Calculated properties

Within r2SCAN, W3Nb2Ta in P2/m, monoclinic is found to have an electronic density of states near the Fermi level (within about 0.4 eV) of 0.684 states/eV per atom and a configurational energy (Amm2 ordering taken as zero) of -7.964 meV/atom.

Within PBE, LiNbS3 in R3c is found to have a hole eff. mass (directional harmonic avg.) of 0.774 m_e.

Within revPBE, L12 FeNi3 is found to have an electronic density of states near the Fermi level (within about 0.2 eV) of 0.723 states/eV per atom, a Fermi-surface average of v_F of 3.054 10⁵ m/s, a spin polarization near the Fermi level of -57.65 % and a largest atomic spin magnetic moment of 2.884 μB. In experiments on it, the ordered moment is 2.75 μB (for Fe, neutron diffraction).

Within PBE, TaZrN2 in P3m1 (at 6 GPa) is found to have an a-axis length of 3.273 angstrom, a unit-cell edge length c of 5.962 angstrom, a density of 9.009 g/cm^3, an average distance from each atom to its closest neighbor of 2.027 angstrom, a minimum first-shell distance around Ta of 1.970 angstrom and a maximum first-shell bond length around tantalum of 2.081 angstrom.

ZnCdSe2 in R3m, rhombohedral was studied in PBE (remark: without LO-TO splitting), where its maximum zone-center phonon frequency (no LO-TO splitting) equals 199 cm-1.

A sheet of PdSeO3 was studied in r2SCAN, where its ionization energy equals 5.55 eV.

Within PBE, Zn6STe5 in Cm, monoclinic (-1% biaxial strain parallel to (010)) is found to have an a-axis length of 15.70 angstrom, a unit-cell parameter b of 4.308 angstrom, a unit-cell edge length c of 10.07 angstrom, a density of 5.386 g/cm^3, an average distance from each atom to its closest neighbor of 2.552 angstrom and a minimum first-shell distance around Te of 2.604 angstrom.

Within MS2, Ti3Hf5N8 in C2/m, monoclinic is found to have an electronic density of states near the Fermi level (within about 0.4 eV) of 0.356 states/eV per atom.

Within rigid-ion Morse (force field), TiZnMnO4 in Imma, orthorhombic is found to have a lowest zone-centre optic mode frequency (negative when imaginary) of 121.2 cm-1.

Within PBE, Li2CO3 in C2/c, monoclinic is found to have an electron effective mass m* of 2.87 m_e.

TaTi in Cmmm, orthorhombic (ε_[100] = -2.4%, uniaxial) was studied in EAM (force field) (remark: without LO-TO splitting), where its maximum zone-center phonon frequency (no LO-TO splitting) equals 246 cm-1.

ScAl2LaO6 in P3m1, trigonal was studied in MACE-MPA-0 (machine-learned potential), where its lowest zone-centre optic mode frequency (negative when imaginary) equals -107.0 cm-1.